First-principles data

[r2SCAN] Zr3Ti4Al13 [P4/mmm], (115) surface: surface energy = 1.4 J/m2
[r2SCAN] LiSr2IrO6 [Cmc21]: volume per atom = 12 A^3/atom
[r2SCAN] Pb2HfO6 [P42/mnm]: electronic part of the relative permittivity at the r²SCAN level = 5.57
[r2SCAN] (001)-oriented KMo2O5 surface [P-1]: surface energy = 0.2 J/m2
[HSE06] argyrodite Ag8GeS6: enthalpy of formation = -0.2 eV/atom; vs experimental value: formation enthalpy -287.9 kJ/mol (powder, 298 K, EMF with Ag4RbI5 solid electrolyte)
[r²SCAN+rVV10] Ag2MgSiO4 [Pc]: mass density = 5.37 g/cm3, ΔE vs. competing phases = 40 meV per atom, cohesive energy of the solid = 5.01 eV/atom
[HSE06+D3] LiSn3 [I-42d]: mass density = 6.12 g/cm3, ΔE vs. competing phases = 173 meV per atom
[r2SCAN] Al2V3O8 [P43212], (210) surface: surface energy = 1.4 J/m2
[r2SCAN] Cd2Pb3Bi [I41/amd]: mass density = 10.13 g/cm3, ΔE vs. competing phases = 70 meV per atom, cohesive energy of the solid = 2.08 eV/atom, density of states at the Fermi level = 0.41 per eV per atom
[r2SCAN] La2SiC [P21/m]: mass density = 5.28 g/cm3, ΔE vs. competing phases = 159 meV per atom, cohesive energy of the solid = 5.45 eV/atom, density of states at the Fermi level = 0.22 per eV per atom
[r²SCAN+rVV10] KNaCdTe2 [P3m1]: mass density = 4.24 g/cm3, ΔE vs. competing phases = 52 meV per atom, cohesive energy of the solid = 2.61 eV/atom
[the study of adsorption in HSE06+D4 (starting from r²SCAN's structures)] (01-114)-oriented Hf2TaMoC4 surface [R-3m]: adsorption energy of hydrogen from HSE06 with the D4 dispersion correction = -1.19 eV